Crystal, Space group, Case, measured, Functional, Remark, Result
Y9Ga5S21 (10-10), P63, -, -, r²SCAN, -, IP 5.63 eV
HfTiSe4, P2/m, (001) surface, -, RPBE, -, DFT-RPBE adsorption energy E_ads of H 0.92 eV
tongbaite (Cr3C2), -, nonmagnetic calculation, Cr3C2 (Pnma): volume 8.98 Å³/atom (diffraction), r²SCAN, -, V/N 8.6 Å^3/atom
Zr2MoPd, P4/mmm, -, -, r²SCAN, -, bulk elastic modulus 151 GPa
Co7Al3, C2/m, -, -, r²SCAN, -, net magnetization 1.06 Bohr magnetons per atom
Zr4TaAl3 (301), I4/mcm, -, -, r²SCAN, -, E_vac − EF 3.78 eV
BaBiO(BO3), Pnma, -, -, r2SCAN+rVV10, -, bulk elastic modulus 60 GPa
In2SiS, I-42d, -, -, "the study of doping limits (r2SCAN, against HSE06's band edges)", -, "depth of the n-type pinning level below the bottom of the conduction band -0.44 eV; p-type doping limit relative to the valence band maximum 0.73 eV; max(n-type doping limit below CBM, p-type doping limit above VBM) 0.73 eV"
MnSnI4, P2/c, -, -, r2SCAN+U+rVV10, -, net magnetization 0.00 Bohr magnetons per atom
SO2, Aea2, (013) surface, -, r2SCAN+rVV10, may be polar, surface energy 0.34 J m-2
Ta2WRu, Fm-3m, -, -, r²SCAN, -, rigidity modulus 128 GPa; E-modulus 332 GPa
KCuZrS3, Cmcm, -, -, "the study of doping limits (r2SCAN+rVV10, against HSE06's band edges)", -, depth of the n-type pinning level below the bottom of the conduction band -0.16 eV; p-type doping limit relative to the valence band maximum -0.58 eV